compound	symmetry	system	functional	remark	result	lab value
B2 CaTl	-	+3.38% shear strain between [001] and [110]	LDA	without LO-TO splitting	highest Γ-point phonon frequency 151 cm^-1	-
NbSe2F	Amm2	-	PBEsol	-	volume 27 Å³ per atom	-
ordered Sc0.5Al0.5N	Pna21	-2.25% biaxial strain in the (100) plane	LDA	-	calculated energy band gap 2.1 eV	-
BaSrZr2O6	P4/mmm	at 4.5 GPa	optB88-vdW	-	volume 14 Å³ per atom	-
GeBi2Te4	-	two-dimensional (2D) nanosheet	HSE06@PBE	-	electron affinity 4.0 eV	-
Hg3Li	P63/mmc	-	r2SCAN	-	D(E) averaged from about 0.2 eV below to about 0.2 eV above E_F 0.271 states/eV per atom	-
1T-TiSe2	-	at 4 GPa	GFN1-xTB (tight binding)	doubtful: it relaxed to a cell whose proportions differ from the given one's by over 8%	min. optical phonon freq. at Γ (imag. as negative) 135.0 cm^-1	-
Zr2NiP	P21/m	+1.6% biaxial strain in the (001) plane	PBE	-	D(E) averaged from about 0.2 eV below to about 0.2 eV above E_F 0.789 states/eV per atom; energy relative to the unstrained structure 7.247 meV atom⁻¹; average in-plane stress (σ_xx + σ_yy)/2 (tensile > 0) 4.150 GPa	-
LiAlI4	-	two-dimensional (2D) nanosheet	HSE06	-	VBM depth below vacuum 6.7 eV	-
AlLa	Pm-3m	-	rev-vdW-DF2	-	volume 27 Å³ per atom	-
MnZrO3	R-3	on the lattice of MnTiO3	PBE	-	harmonic average of the effective mass of holes over crystal directions 2.402 m₀; largest on-site spin moment 4.282 μB	-
SnCd4STe4	R3m	-	LDA	-	D(E) averaged from about 0.2 eV below to about 0.2 eV above E_F 0.242 states/eV per atom	-
ScSbTe3	P3m1	-	LDA	-	volume 34 Å³ per atom	-
ZrSiO	P4/nmm	-	MACE-MPA-0 (machine-learned potential)	-	E_f -1.9 eV atom⁻¹	-
HfZrV2S8	P2/m	-	PBE+D3(BJ)	-	magnetic moment 0.2 μB/atom	-
B1 NaBr	-	-0.75% biaxial strain in the (111) plane	PBE	without LO-TO splitting	highest Γ-point phonon frequency 130 cm^-1	NaBr (Fm-3m): highest zone-centre phonon = 135 cm⁻¹ (film, far-infrared transmission)
Os2CdZn4Ga	R-3m	at 4 GPa	PBE	-	D(E) averaged from about 0.2 eV below to about 0.2 eV above E_F 0.382 states/eV per atom	-
FeZn13	C2/m	-	PBEsol	-	minimum first-shell distance around Zn 2.491 Å; longest Zn bond length in the first coordination shell 3.102 Å	-
InGa3Al2P6	Pm	-	GFN1-xTB (tight binding)	-	Debye temperature Θ_D from the average sound velocity 379.0 K	-
H2SeO3	P1	-	GW (G₀W₀@PBEsol)	-	calculated energy band gap 6.8 eV	-
Ba2FeWO6 double perovskite	Fm-3m	-	PET-OMat-S (machine-learned potential)	-	volume 14 Å³ per atom	volume = 13.46 Å³/atom (diffraction)
KLaNb2O6	P4/mmm	-	MACE-MPA-0 (machine-learned potential)	-	E_f -2.8 eV atom⁻¹	-
Sr2NbSnO6	P4/mmm	-	MACE-MPA-0 (machine-learned potential)	-	bulk modulus 132 GPa	-
ordered Si0.5Ge0.5O2	Cmmm	+3% uniaxial strain along [001]	rigid-ion Morse (force field)	-	energy relative to the unstrained structure 9.388 meV atom⁻¹; uniaxial stress σ (positive in tension) 11.02 GPa	-
Li2TaSbO6	R3	-	PBE	doubtful	harmonic average of the effective mass of holes over crystal directions 2.277 m₀	-
ordered Sn0.75Si0.25Se2	P-3m1	-2.25% biaxial strain in the (0001) plane, other dimensions held	PBE+D3(BJ)	-	⟨d_NN⟩ 2.640 Å; minimum first-shell distance around Se 2.528 Å; longest Se bond length in the first coordination shell 2.678 Å	-
NbReS2Te2	Pmn21	-	LDA	-	volume 21 Å³ per atom	-
GaAlP2	R3m	on the lattice of InAlP2	PBEsol	-	⟨d_NN⟩ 2.455 Å; mean distance between the gallium site and the 4 closest atoms 2.457 Å	-
ZrMoH	Amm2	-	revPBE	-	D(E) averaged from about 0.2 eV below to about 0.2 eV above E_F 0.640 states/eV per atom; Fermi-surface average of v_F 4.801 10⁵ m/s	-
InSb4AlN6	P3m1	-	r2SCAN	-	D(E) averaged from about 0.4 eV below to about 0.4 eV above E_F 0.314 states/eV per atom	-
FeAl2O4 spinel	-	-2% uniaxial strain along [110]	MACE-MPA-0 (machine-learned potential)	-	energy relative to the unstrained structure 2.525 meV atom⁻¹; uniaxial stress σ (positive in tension) -4.090 GPa	-
AsSb3Se2Te4	Pm	-	PBE+D3(BJ)	-	ρ_calc 6.459 g cm⁻³; ⟨d_NN⟩ 2.856 Å; a 7.169 Å; lattice parameter b 4.135 Å; c lattice constant 9.903 Å; β angle of the conventional unit cell 103.9 °	-